DFT results

crystal  space group  case  method  remark  result  experiment
rhombohedral Bi3AsSe6  R3m, #160  under biaxial strain of +2% in the (0001) plane, other dimensions fixed  LDA  -  strain energy 8.097 meV atom⁻¹; ⟨σ_∥⟩ (tension positive) 2.409 GPa  -
cubic BaCd4La  F-43m, #216  -  HSE06  -  theoretical band gap E_g 0.00 eV  -
SbSO  I4/mmm  -  r2SCAN  -  atomic volume 17.5 Å^3/atom  -
chalcopyrite CdGeAs2  I-42d  -  MACE-MPA-0+D3(BJ) (machine-learned potential)  without LO-TO splitting  top zone-centre optical mode 251 cm^-1  highest zone-centre phonon = 274 cm⁻¹ (at room temperature, by Raman scattering, on a slice of an ingot)
SrCa2SiCl2  Immm  -  r2SCAN  -  theoretical band gap E_g 0.20 eV  -
orthorhombic TaPtSi  Pnma, #62  -  PET-OMAD-S (machine-learned potential)  without LO-TO splitting  top zone-centre optical mode 409 cm^-1  -
Pd2CuAl3  P-3m1  -  HSE06  -  atomic volume 13.9 Å^3/atom  -
tetragonal LaYO2Te  I4mm, #107  -  r2SCAN  -  atomic volume 20.8 Å^3/atom  -
trigonal Hf3ZrSe8  P-3m1, #164  at 1 gigapascals  r2SCAN+rVV10  -  relative volume variation -2.929 %  -
tetragonal SrCuSeF  P4/nmm, #129  -  PET-OMAD-S (machine-learned potential)  -  atomic volume 17.5 Å^3/atom  volume = 18.25 Å³/atom (diffraction)
rhombohedral In3Al5P6Bi2  R3m, #160  -  r2SCAN  -  atomic volume 25.0 Å^3/atom  -
hexagonal Mo4InC2As  P-6m2, #187  -  r2SCAN+D3(BJ)-ATM  -  enthalpy of formation -0.10 eV atom⁻¹  -
orthorhombic Sb4GaP4As  Imm2, #44  -  HSE06  -  theoretical band gap E_g 0.00 eV  -
orthorhombic Ti6Nb2VZn3  Cmmm, #65  biaxially strained by +1.2% in the (001) plane  PET-OMat-S (machine-learned potential)  without LO-TO splitting  top zone-centre optical mode 239 cm^-1  -
rhombohedral RaSrSTe  R3m, #160  +3% axial strain in the [0001] direction  PBEsol  -  static k value 13.7  -
tetragonal BaScSiF  P4/nmm, #129  -  optB88-vdW  -  theoretical band gap E_g 0.59 eV  -